Computed values

| formula | space group | theory | atomic volume [Å³/atom] | measured |
|---|---|---|---|---|
| Ag | Fm-3m | r2SCAN | 17.3 | volume 16.87 Å³/atom (diffraction) |
| rock salt cesium fluoride | Fm-3m | PET-OMAD-S (machine-learned potential) | 26.3 | volume 27.11 Å³/atom (diffraction) |
| CdZn2O3 | I-4m2 | PBE | 13.7 | - |
| CoCuAl2 | Fm-3m | PBEsol | 12.0 | - |